DFT results

MgPtO2 (R-3m, #166)
functional: SevenNet-0 (machine-learned potential)
polycrystalline shear modulus in the Voigt-Reuss-Hill approximation: 31.60 GPa
VRH-averaged elastic modulus E: 85.02 GPa
elastic stiffness coefficient c11: 95.84 GPa
elastic stiffness coefficient c12: 64.92 GPa
elastic stiffness coefficient c13: 76.69 GPa
elastic stiffness coefficient c33: 298.1 GPa

MnFe2Ni9 (Cmmm, #65)
functional: MEAM (force field)
polycrystalline shear modulus in the Voigt-Reuss-Hill approximation: 84.26 GPa
VRH-averaged elastic modulus E: 219.1 GPa
isotropic Poisson ratio (VRH): 0.300
longitudinal sound velocity v_l (polycrystalline): 5.877 km/s
S-wave velocity of the polycrystalline material: 3.141 km/s
θ_D from the mean sound velocity: 466.1 K

Sr2HfSnO6 (P4/mmm)
functional: PBEsol
polycrystalline shear modulus in the Voigt-Reuss-Hill approximation: 99.38 GPa
VRH-averaged elastic modulus E: 248.8 GPa
elastic stiffness coefficient c11: 337.9 GPa
elastic stiffness coefficient c12: 78.12 GPa
elastic stiffness coefficient c13: 81.82 GPa

ordered Hg0.5Zn0.5Se0.5Te0.5 (R3m, #160)
functional: Stillinger-Weber (force field)
polycrystalline shear modulus in the Voigt-Reuss-Hill approximation: 20.70 GPa
VRH-averaged elastic modulus E: 54.99 GPa
elastic stiffness coefficient c11: 79.59 GPa
elastic stiffness coefficient c12: 38.74 GPa
elastic stiffness coefficient c13: 38.34 GPa
elastic stiffness coefficient c33: 92.08 GPa

antiperovskite Fe3AlC
functional: PET-OMat-S (machine-learned potential)
polycrystalline shear modulus in the Voigt-Reuss-Hill approximation: 130.8 GPa
VRH-averaged elastic modulus E: 326.7 GPa
elastic stiffness coefficient c11: 449.5 GPa
elastic stiffness coefficient c12: 100.0 GPa
elastic stiffness coefficient c44: 107.7 GPa
isotropic Poisson ratio (VRH): 0.248

Ba2RuTaO6 (Fm-3m)
functional: MACE-MPA-0 (machine-learned potential)
polycrystalline shear modulus in the Voigt-Reuss-Hill approximation: 69.13 GPa
VRH-averaged elastic modulus E: 181.6 GPa
isotropic Poisson ratio (VRH): 0.314
longitudinal sound velocity v_l (polycrystalline): 5.700 km/s
S-wave velocity of the polycrystalline material: 2.970 km/s
θ_D from the mean sound velocity: 412.2 K

Ba2TiPbO6 (Fm-3m, #225)
functional: MACE-MPA-0 (machine-learned potential)
polycrystalline shear modulus in the Voigt-Reuss-Hill approximation: 72.59 GPa
VRH-averaged elastic modulus E: 183.8 GPa
elastic stiffness coefficient c11: 226.8 GPa
elastic stiffness coefficient c12: 83.01 GPa
elastic stiffness coefficient c44: 73.05 GPa

ordered LiIn0.5Al0.5Te2 (I-4, #82)
functional: PET-MAD-S 1.6 (machine-learned potential)
polycrystalline shear modulus in the Voigt-Reuss-Hill approximation: 12.63 GPa
VRH-averaged elastic modulus E: 32.70 GPa
elastic stiffness coefficient c11: 35.76 GPa
elastic stiffness coefficient c12: 19.04 GPa
elastic stiffness coefficient c13: 22.73 GPa
elastic stiffness coefficient c33: 39.37 GPa

ordered Ta0.75Nb0.25C (I4/mmm, #139)
functional: PET-MAD-S 1.6 (machine-learned potential)
polycrystalline shear modulus in the Voigt-Reuss-Hill approximation: 138.8 GPa
VRH-averaged elastic modulus E: 351.8 GPa
elastic stiffness coefficient c11: 600.0 GPa
elastic stiffness coefficient c12: 78.48 GPa
elastic stiffness coefficient c13: 76.86 GPa
elastic stiffness coefficient c33: 603.3 GPa

Sr2HfNbO6 (P4/mmm, #123), on the lattice of Ba2HfNbO6
functional: SevenNet-0 (machine-learned potential)
polycrystalline shear modulus in the Voigt-Reuss-Hill approximation: 65.69 GPa
VRH-averaged elastic modulus E: 169.4 GPa
elastic stiffness coefficient c11: 254.4 GPa
elastic stiffness coefficient c12: 71.30 GPa
elastic stiffness coefficient c13: 75.36 GPa
elastic stiffness coefficient c33: 253.1 GPa

In3PAs2 (I-4m2, #119)
functional: GFN1-xTB (tight binding)
polycrystalline shear modulus in the Voigt-Reuss-Hill approximation: 16.21 GPa
VRH-averaged elastic modulus E: 44.43 GPa
elastic stiffness coefficient c11: 82.72 GPa
elastic stiffness coefficient c12: 39.10 GPa
elastic stiffness coefficient c13: 49.77 GPa
elastic stiffness coefficient c33: 72.85 GPa

rutile SnO2
functional: r2SCAN
polycrystalline shear modulus in the Voigt-Reuss-Hill approximation: 100.8 GPa
VRH-averaged elastic modulus E: 260.5 GPa
elastic stiffness coefficient c11: 260.4 GPa
elastic stiffness coefficient c12: 174.8 GPa
elastic stiffness coefficient c13: 151.0 GPa
measured: shear modulus 98 GPa (polycrystal, ultrasonic), Young's modulus 263 GPa (298 K), C11 262 GPa (single crystal, ultrasonic pulse superposition), C12 177.2 GPa (single crystal), C13 155.5 GPa (single crystal)

Ag3Zn3Ga2 (Amm2, #38)
functional: MACE-MPA-0 (machine-learned potential)
polycrystalline shear modulus in the Voigt-Reuss-Hill approximation: 14.92 GPa
VRH-averaged elastic modulus E: 41.71 GPa
isotropic Poisson ratio (VRH): 0.398
longitudinal sound velocity v_l (polycrystalline): 3.272 km/s
S-wave velocity of the polycrystalline material: 1.345 km/s
θ_D from the mean sound velocity: 177.7 K

β-MoSi2 (P6222)
functional: r2SCAN
polycrystalline shear modulus in the Voigt-Reuss-Hill approximation: 164.8 GPa
VRH-averaged elastic modulus E: 396.2 GPa
elastic stiffness coefficient c11: 441.2 GPa
elastic stiffness coefficient c12: 75.69 GPa
elastic stiffness coefficient c13: 129.2 GPa
measured: MoSi2 (I4/mmm): Young's modulus 421 GPa (ceramic); MoSi2 (tetragonal, I4/mmm): shear modulus 164.8 GPa (sample density 5.991 g/cm3, about 96% dense)

ordered InAs0.5Sb0.5 (Pmn2_1, #31)
functional: PET-OMat-S (machine-learned potential)
polycrystalline shear modulus in the Voigt-Reuss-Hill approximation: 22.02 GPa
VRH-averaged elastic modulus E: 56.28 GPa
isotropic Poisson ratio (VRH): 0.278
Vickers hardness (empirical model): 3.325 GPa
longitudinal sound velocity v_l (polycrystalline): 3.651 km/s
S-wave velocity of the polycrystalline material: 2.025 km/s

CdMgHg2STe3 (Amm2)
functional: PET-OMat-S (machine-learned potential)
polycrystalline shear modulus in the Voigt-Reuss-Hill approximation: 13.49 GPa
VRH-averaged elastic modulus E: 36.01 GPa
frequency of the highest optical mode at Γ in the computed cell: 320.4 cm-1
ΔE vs. Pm order: -1.443 meV/atom
isotropic Poisson ratio (VRH): 0.335
longitudinal sound velocity v_l (polycrystalline): 3.026 km/s

LiAgF2 (R-3m)
functional: SevenNet-0 (machine-learned potential)
polycrystalline shear modulus in the Voigt-Reuss-Hill approximation: 10.39 GPa
VRH-averaged elastic modulus E: 29.01 GPa
elastic stiffness coefficient c11: 63.39 GPa
elastic stiffness coefficient c12: 22.48 GPa
elastic stiffness coefficient c13: 26.68 GPa
elastic stiffness coefficient c33: 183.8 GPa

ordered PbNb0.5Ta0.5O3 (P4/mmm, #123)
functional: SevenNet-0 (machine-learned potential)
polycrystalline shear modulus in the Voigt-Reuss-Hill approximation: 53.22 GPa
VRH-averaged elastic modulus E: 144.0 GPa
elastic stiffness coefficient c11: 305.7 GPa
elastic stiffness coefficient c12: 92.71 GPa
elastic stiffness coefficient c13: 94.14 GPa
elastic stiffness coefficient c33: 294.6 GPa

B13Ge2 (R-3m, #166)
functional: PET-OMAD-S (machine-learned potential)
polycrystalline shear modulus in the Voigt-Reuss-Hill approximation: 88.10 GPa
VRH-averaged elastic modulus E: 218.0 GPa
elastic stiffness coefficient c11: 330.7 GPa
elastic stiffness coefficient c12: 142.8 GPa
elastic stiffness coefficient c13: 11.83 GPa
elastic stiffness coefficient c33: 283.3 GPa

In5P4Sb (I-4)
functional: GFN1-xTB (tight binding)
polycrystalline shear modulus in the Voigt-Reuss-Hill approximation: 20.35 GPa
VRH-averaged elastic modulus E: 55.15 GPa
elastic stiffness coefficient c11: 85.49 GPa
elastic stiffness coefficient c12: 49.30 GPa
elastic stiffness coefficient c13: 54.22 GPa
elastic stiffness coefficient c33: 82.88 GPa

NaSnSb (P6_3mc, #186)
functional: RPBE
polycrystalline shear modulus in the Voigt-Reuss-Hill approximation: 11.27 GPa
VRH-averaged elastic modulus E: 28.76 GPa
elastic stiffness coefficient c11: 47.08 GPa
elastic stiffness coefficient c12: 14.17 GPa
elastic stiffness coefficient c13: 14.45 GPa

beta-GaN
functional: PBE
polycrystalline shear modulus in the Voigt-Reuss-Hill approximation: 103.2 GPa
VRH-averaged elastic modulus E: 257.8 GPa
elastic stiffness coefficient c11: 252.5 GPa
elastic stiffness coefficient c12: 129.8 GPa
elastic stiffness coefficient c44: 146.3 GPa
measured: C11 285 GPa (4.7 K, picosecond acoustics); GaN (F-43m): Young's modulus 293 GPa (film, Berkovich nanoindentation), C12 149 GPa (film, 515 nm, 295 K, surface Brillouin scattering), C44 157.7 GPa (film, 515 nm, 295 K, surface Brillouin scattering); GaN (P63mc): shear modulus 120 GPa (isotropic average)

Fe2Co3Au3 (P4mm, #99)
functional: EAM (force field)
remark: doubtful: it relaxed to a cell whose proportions differ from the given one's by over 8%
polycrystalline shear modulus in the Voigt-Reuss-Hill approximation: 43.40 GPa
VRH-averaged elastic modulus E: 120.1 GPa
elastic stiffness coefficient c11: 245.9 GPa
elastic stiffness coefficient c12: 126.3 GPa
elastic stiffness coefficient c13: 164.4 GPa
elastic stiffness coefficient c33: 171.3 GPa

Al3PAs2 (Cm, #8)
functional: GFN1-xTB (tight binding)
polycrystalline shear modulus in the Voigt-Reuss-Hill approximation: 31.74 GPa
VRH-averaged elastic modulus E: 82.51 GPa
frequency of the highest optical mode at Γ in the computed cell: 404.7 cm-1
ΔE vs. Imm2 order: 0.640 meV/atom